Calculated properties

HfTiN$_{2}$S (I4mm, no. 107) was studied in AM05 (remark: doubtful), where its mean electron mass equals 0.24 m_e.

When unstrained BaSiF6 (R-3m) is measured, the volume is 13.08 Å³/atom (diffraction). BaSiF$_{6}$ (R$\bar{3}$m, no. 166) (+2% uniaxial deformation along [0001]) was studied in PET-MAD-S 1.6 (machine-learned potential), where its volume equals 13 Å³/atom.

Zn6HfO8 (Fm-3m) was studied in HSE06, where its mean electron mass equals 0.25 m_e.

Within DSH, ordered AuBr$_{0.5}$I$_{0.5}$ (P$\bar{4}$2$_{1}$m, no. 113) (at a pressure of 1 GPa) is found to have a calculated band gap of 2.9 eV.

Ti$_{2}$WGe$_{2}$Si$_{4}$ (C222, no. 21) was studied in GGA-PBEsol, where its lowest optical phonon at the zone centre (negative if imaginary) equals 120.3 cm⁻¹, its electron-phonon coupling constant λ equals 0.241 and its electrons' mean free path at 300 K equals 14.08 nm.

Within MACE-MPA-0 (machine-learned potential), La$_{3}$Cd$_{2}$Sn$_{2}$ (Immm, no. 71) is found to have an energy of formation of -0.6 eV/atom.

ordered Hg$_{0.75}$Cd$_{0.25}$Se (R3m, no. 160) was studied in CAM-B3LYP, where its calculated band gap equals 2.2 eV.

AgCuCdSiSe4 (I-4) (+1.2% uniaxial strain along [110]) was studied in HSE06, where its calculated smallest direct gap equals 1.349 eV, its energy relative to the unstrained cell equals 0.661 meV/atom and its uniaxial stress, positive in tension equals 0.736 GPa.

Zr2WN3 (P-3m1) was studied in PET-OMat-S (machine-learned potential), where its shear modulus (Hill average) equals 98.12 GPa, its Young's modulus (Hill average) equals 262.9 GPa, its elastic constant C11 equals 382.6 GPa, its elastic constant C12 equals 214.7 GPa, its elastic constant C13 equals 222.4 GPa and its elastic constant C33 equals 380.9 GPa.

CdGaSbS (R3m, no. 160) was studied in HSE06, where its lattice constant a equals 4.267 Å, its lattice constant c equals 20.76 Å, its density equals 5.113 g/cm³, its mean distance to the nearest neighbour equals 2.479 Å, its shortest distance from Ga to its first shell of neighbours equals 2.337 Å and its longest distance from Ga to its first shell of neighbours equals 2.620 Å.

SrCoSi (P4/nmm) was studied in r²SCAN, where its energy of formation equals -0.4 eV/atom.

MnZn$_{2}$CoSe$_{4}$ (P$\bar{4}$2m, no. 111) (-0.75% uniaxial deformation along [001]) was studied in HSE06, where its mean transverse strain equals 0.168 %.